{"compound": "hcp hafnium", "system": "at 1.5 GPa", "method": "MS2", "calculated electronic band gap [eV]": 0.0, "measured": "Hf (P63/mmc) at ambient pressure: band gap = 0 eV (a metal, no gap)"}
{"compound": "zinc-blende AlP", "space_group": "F-43m", "method": "DFT-PBEsol", "calculated electronic band gap [eV]": 1.4, "measured": "band gap = 2.45 eV (300 K, indirect absorption edge)"}
{"compound": "CuLi₂Sb", "space_group": "#216", "system": "+2% uniaxial strain along [111]", "method": "GW (G0W0 from PBE)", "calculated electronic band gap [eV]": 0.7}
{"compound": "TiAlCu2", "space_group": "P4mm", "method": "optB88-vdW", "calculated electronic band gap [eV]": 0.0}